Simulation summary

| formula | symmetry | system | functional | remark | calculated bandgap energy [eV] | observed |
|---|---|---|---|---|---|---|
| trigonal Ni2Pd4Cu3Al3 | P3m1, no. 156 | - | PBEsol | - | 0.00 | - |
| InGaAlSb3 | Cm | +1.5% uniaxial strain along [001] | evGW0@r2SCAN | - | 1.12 | - |
| Na2PdO3 | C2/m | - | CAM-B3LYP | - | 5.92 | - |
| tetragonal ordered Zr0.2Ti0.8N | I4/mmm, no. 139 | - | SCAN | - | 0.00 | - |
| orthorhombic Ag7In | Fmmm, no. 69 | lattice fixed to that of Ag7Al | PBEsol | - | 0.00 | - |
| Cr4N3 | I4/mmm | - | LDA | doubtful | 0.00 | - |
| body-centered cubic La | - | - | LDA | - | 0.00 | band gap 0 eV (γ, metallic, no gap) |
| hexagonal Sb2O3 | P63mc, no. 186 | at 12 GPa | HSE06 | - | 1.43 | Sb2O3 (senarmontite, Fd-3m) at ambient pressure: band gap 4.2 eV |
| C4H12Si | Pnma | at 4 GPa | r2SCAN+D3(BJ) | - | 7.00 | - |
| Mn2Ga5 | P4/mbm | -3% biaxial strain in the (001) plane | r2SCAN | - | 0.00 | - |
| β-quartz GeO2 | - | - | evGW0@r2SCAN | - | 6.93 | GeO2 (rutile, P42/mnm): band gap 4.68 eV (10 K, optical absorption) |
| rhombohedral ordered Ge1.5Si1.5N4 | R3, no. 146 | uniaxial strain ε = -3% along [0001] | evGW@r2SCAN | - | 5.48 | - |
| rhombohedral Sc4CoCu2Ga | R-3m, no. 166 | -2.4% (10-10) biaxial strain | HSE06 | - | 0.00 | - |
| cubic Li3BiO4 | I-43m, no. 217 | lattice fixed to that of Li3NbO4 | GW (G0W0@r2SCAN) | - | 3.77 | - |
| monoclinic Mg3Y2Lu2Co2 | P2/m, no. 10 | - | HSE06 | - | 0.00 | - |
| hexagonal TiNi3Ge2 | P63/mmc, no. 194 | uniaxial strain ε = -2.4% along [0001] | SCAN | - | 0.00 | - |
| MgTa2S4 | Imm2 | at 12 GPa | v2-sregTM | - | 0.19 | - |
| monoclinic Mg2ZrGeN4 | P2/m, no. 10 | - | EV93 | - | 0.99 | - |
| hexagonal TiNi3Si2 | P-6m2, no. 187 | - | PBEsol | - | 0.00 | - |
| Mn2Co3NiAu2N | Fmm2 | -2.25% biaxial strain in the (001) plane, other dimensions held | HSEsol | - | 0.00 | - |
| Co3Pd5 | P4/mmm | +3% biaxial strain in the (001) plane | HSE06 | - | 0.00 | - |
| rhombohedral Se | R-3m, no. 166 | at 2 GPa | BLYP+D3(BJ) | - | 0.00 | Se (hexagonal, P3121) at ambient pressure: band gap 1.74 eV (300 K) |
| trigonal ordered ZrSe1.6Te0.4 | P3m1, no. 156 | -3% (0001) biaxial strain | HSE06 | - | 0.00 | - |
| VNiSi | Pnma | -3% biaxial strain in the (010) plane | LAK | - | 0.00 | - |